Within r²SCAN, trigonal CaCd$_{2}$Sb$_{2}$ (calcium cadmium antimonide) (space group P-3m1) (6 GPa) is found to have an atomic volume of 26.0 Å^3/atom. Measurements on CaCd2Sb2 (P-3m1) at ambient pressure find a volume of 28.44 Å³/atom (diffraction).

Within HSEsol+SOC, CuPd (space group P3m1) is found to have an atomic volume of 13.1 Å^3/atom. When CuPd (Pm-3m) is measured, the volume is 13.34 Å³/atom (diffraction).

Within HSE06, Cs4GaBr5 (space group I4) is found to have a computed E$_{g}$ of 4.65 eV.

Within PBEsol, Sc2PN (space group R-3m) is found to have a ΔE$_{f}$ of -1.64 eV atom⁻¹.

Within r²SCAN, monoclinic LiO$_{8}$ (lithium oxide) (space group Cm) (1.5 GPa) is found to have an atomic volume of 9.9 Å^3/atom.

rhombohedral TaW$_{2}$N$_{3}$ (tantalum tungsten nitride) (space group R32) was studied in HSE06, where its DOS within ~0.2 eV of E$_{F}$ equals 0.386 states/eV per atom.

tetragonal HfPt$_{2}$Cu intermetallic (space group P4/mmm) was studied in PBEsol, where its Debye temperature derived from elastic moduli equals 265.2 K.

Within M06-2X, PtPdSe4 (space group P21/c) is found to have a computed lowest direct band-gap energy E$_{dir}$ of 3.918 eV.

Within PBEsol, hexagonal ordered Zr$_{2}$CS$_{0.5}$Se$_{0.5}$ (space group P-6m2) is found to have a bulk modulus K of 174 GPa.

Within HSE06, CaIrSn (space group P4/nmm) (at 4.5 GPa) is found to have a computed E$_{g}$ of 0.00 eV.

Within EAM (force field), tetragonal PtAg$_{2}$Cu$_{4}$ intermetallic (space group I4/mmm) (remark: doubtful: it relaxed to a cell whose proportions differ from the given one's by over 8%) is found to have a C$_{44}$ of 45.37 GPa, a Voigt-Reuss-Hill Poisson ratio ν$_{VRH}$ of 0.380, a longitudinal wave speed c$_{L}$ in a polycrystal of 3.743 km/s, a polycrystalline transverse sound velocity of 1.646 km/s and a Debye temperature derived from elastic moduli of 223.1 K.

Within HSE06, orthorhombic ordered Ge$_{0.7}$Sn$_{0.3}$ (space group Imm2) is found to have an atomic volume of 26.4 Å^3/atom.